Q: What does r2SCAN with independent particles and G0W0's gap, at long wavelengths give for BaGaSnH (space group P3m1)?
A: The long-wave birefringence by independent particles is 0.856 and the long-wave refractive index by independent particles is 3.79.

Task: estimate the r2SCAN+rVV10 result for the magnesium mercury telluride Mg₂HgTe₃ (space group Imm2, no. 44).
Answer: magnetic moment 0.00 μB/atom

Q: What does HSE06 give for the lithium strontium antimonide Li₄SrSb₂ (space group R3̄m, no. 166)?
A: The calculated band gap is 1.17 eV.

Task: estimate the r2SCAN+rVV10 result for the magnesium gallium chloride MgGaCl₃ (space group R3m, no. 160).
Answer: density 2.75 g/cm³, energy above competing phases 116 meV/atom and cohesive energy 3.36 eV/atom

Task: estimate the r2SCAN, for the best-conducting or the mean polarisation result for Nb22Cd5C22 (space group I4/mmm) (remark: above a zero of ε1 at 2.67 eV that is too damped to count).
Answer: energy of the lowest plasmon for the best-conducting or the mean polarisation 17.85 eV

Task: estimate the r²SCAN result for the potassium platinum bromide K₂PtBr₆ (space group I4/m, no. 87).
Answer: volume 30.9 Å³/atom
Experimentally, K2PtBr6 (Fm-3m) has a volume of 30.80 Å³/atom (diffraction).

Task: estimate the r²SCAN result for Pb4Er4HgSe11 (space group C2/m).
Answer: volume 27.9 Å³/atom

Q: What does r²SCAN give for zinc-blende CuBr?
A: The static permittivity behind the polarons is 7.3.

Q: What does LDA give for the scandium zinc carbide Sc₃ZnC (space group Pm3̄m, no. 221)?
A: The calculated band gap is 0.00 eV.

Q: What does r2SCAN+rVV10 give for SrAu₂GeS₄ (space group I222, no. 23)?
A: The density is 6.00 g/cm³ and the cohesive energy is 4.04 eV/atom.

Q: What does r²SCAN give for MgBe2P2 (space group P-3m1)?
A: The magnetic moment is 0.00 μB/atom.

Q: What does PBEsol, Reuss's bound at 300 K give for Nb₅Sb₂Te₂ (space group C2/m, no. 12)?
A: The Reuss bulk modulus at 300 K by PBEsol is 100.4 GPa.

Q: What does HSE06 give for the barium lanthanum tantalum oxide Ba₂LaTaO₆ (space group R3̄, no. 148)?
A: The volume is 16.1 Å³/atom.

Q: What does r2SCAN+rVV10 give for the barium platinum iodide Ba₂Pt₂I (space group P6₃/mmc, no. 194)?
A: The formation energy is -1.25 eV/atom.

Task: estimate the HSE06 with spin-orbit coupling result for Sb₂TeSe₂ (space group R3m, no. 160).
Answer: share of the conduction edge's spins on one axis in HSE06 50 %, spin splitting at the conduction edge in HSE06 344 meV, band gap with spin-orbit coupling in HSE06 0.08 eV, share of the valence edge's spins on one axis in HSE06 50 %, spin splitting at the valence edge in HSE06 165 meV and Rashba coefficient of the conduction edge in HSE06 4.39 eV Å

Q: What does r2SCAN+rVV10 give for Cs2NiBr6 (space group Fm-3m)?
A: The calculated least direct gap is 0.33 eV.

Q: What does Boltzmann equation in PET-MAD (on a structure that the potential relaxed and DFT didn't) give for the lanthanum mercury oxide La₂HgO₄ (space group P3̄m1, no. 164) (temperature: 300)?
A: The mean lattice thermal conductivity at 300 K by the Boltzmann equation in a learned potential is 6.20 W/(m K), the lattice thermal conductivity in its best direction at 300 K by the Boltzmann equation in a learned potential is 6.80 W/(m K), the lattice thermal conductivity in its worst direction at 300 K by the Boltzmann equation in a learned potential is 5.10 W/(m K), the ratio of the best direction's lattice thermal conductivity to the worst's at 300 K by the Boltzmann equation in a learned potential is 1.34, the mean lattice thermal conductivity with one isotope of each element at 300 K by the Boltzmann equation in a learned potential is 6.20 W/(m K) and the mean width of the phonons, as a share of their frequency, at 300 K by the Boltzmann equation in a learned potential is 2.7 %.

Task: estimate the r²SCAN result for Li3IBr2 (space group Cmc21).
Answer: static dielectric constant 4.9

Q: What does r²SCAN give for intermetallic NaCa₂ (space group P3̄m1, no. 164)?
A: The volume is 42.3 Å³/atom.

Task: estimate the optB86b-vdW result for AgAuBr4 (space group I4/mcm).
Answer: density 6.36 g/cm³ and energy above competing phases 69 meV/atom

Task: estimate the r2SCAN+rVV10 result for MgIn2Se4 (space group P-1).
Answer: density 4.96 g/cm³, energy above competing phases -14 meV/atom and cohesive energy 3.48 eV/atom

Task: estimate the r2SCAN+rVV10 result for the cesium arsenide Cs₂As₃ (space group Fmmm, no. 69).
Answer: calculated Kane energy of the transition across the least direct gap 0.07 eV

Q: What does r2SCAN+rVV10 give for RbAsO₂ (space group Pbcm, no. 57)?
A: The volume is 19.0 Å³/atom.
In experiments on RbAsO2 (Pbcm), the volume is 19.13 Å³/atom (diffraction).

Task: estimate the r2SCAN+D4 result for α-BiI (space group C2/m, no. 12).
Answer: holes' least distance to the next band, among the states near their edge 0.07 eV, hole mass in the lightest direction 0.51 mₑ, hole mass in the heaviest direction 35.43 mₑ, holes' distance to the next band at their edge 0.10 eV and limited density-of-states mass of the electrons 0.36 mₑ